Simulation summary

At the r2SCAN level, ZrAl3 (space group Fmmm) shows a volume of 17 Å³/atom. Experiment gives ZrAl3 (I4/mmm) a volume of 17.34 Å³/atom (diffraction). At the HSE06@PBE level, the (10-10) surface of wurtzite AlSb (film 3.8 angstroms in thickness) shows a theoretical smallest direct gap of 2.689 eV. Experimentally, bulk AlSb (zincblende, F-43m) has a smallest direct gap of 2.32 eV (77 K, optical). At the r2SCAN level, the (110) surface of monoclinic TiTaSi4 (space group C2/m, #12) (film 10.2 angstroms in thickness) shows a density of states within about 0.2 eV of the Fermi level of 0.446 states/eV per atom. At the rev-vdW-DF2 level, a sheet of CrOCl (space group Pmmn) (2 layers) shows an electron affinity of 5.2 eV. According to SevenNet-0 (machine-learned potential), the (010) surface of monoclinic ordered Hf0.5Zr0.5O2 (space group Pc, #7) (film 10.1 angstroms in thickness) has a surface energy of 1.5 J/m2. According to r2SCAN, the neutral Al vacancy (6-fold site) in rhombohedral Mg3Al2O6 (space group R3m, #160) (44-atom supercell) has a net spin moment of the cell of 2.999 μB and a largest spin moment on one atom of 0.445 μB. At the PBE+D3(BJ) level, rhombohedral Ga2GeSe (space group R3m, #160) shows a lattice constant a of 4.115 Å and a lattice constant c of 19.77 Å. At the r2SCAN level, a neutral Se-on-Sn antisite (next to 4 S and 2 Se) in Zr2Sn2S5Se3 (space group Cm) (24-atom cell) shows a mean outward shift of the defect site's first shell of neighbours of -0.054 Å and a largest shift of a host atom of 0.138 Å. At the r2SCAN level, cubic GdSb (space group Fm-3m, #225) shows a density of states within about 0.4 eV of the Fermi level of 0.107 states/eV per atom, a spin polarisation near the Fermi level of 23.70 % and a largest spin moment on one atom of 7.041 μB. At the PBE+D3(BJ) level, the (10-10) surface of hexagonal Si2CGe (space group P63mc, #186) (film 14.7 angstroms in thickness) (remark: doubtful: it includes the strain energy of another functional's geometry) shows a surface energy of 0.4 J/m2. At the AM05 level, the (100) surface of CuZnAl4 (space group I422) (9.3 Å film) shows a theoretical band gap of 0.0 eV. According to RPBE, the (110) surface of zinc-blende BAs (film 15.3 angstroms in thickness) has a theoretical band gap of 0.4 eV. In the lab, BAs (cubic, F-43m) shows a band gap of 2.1 eV (single crystal, (110) face, approximate, interior of cleaved surface, p-type, possible tip-induced band bending, scanning tunnelling spectroscopy).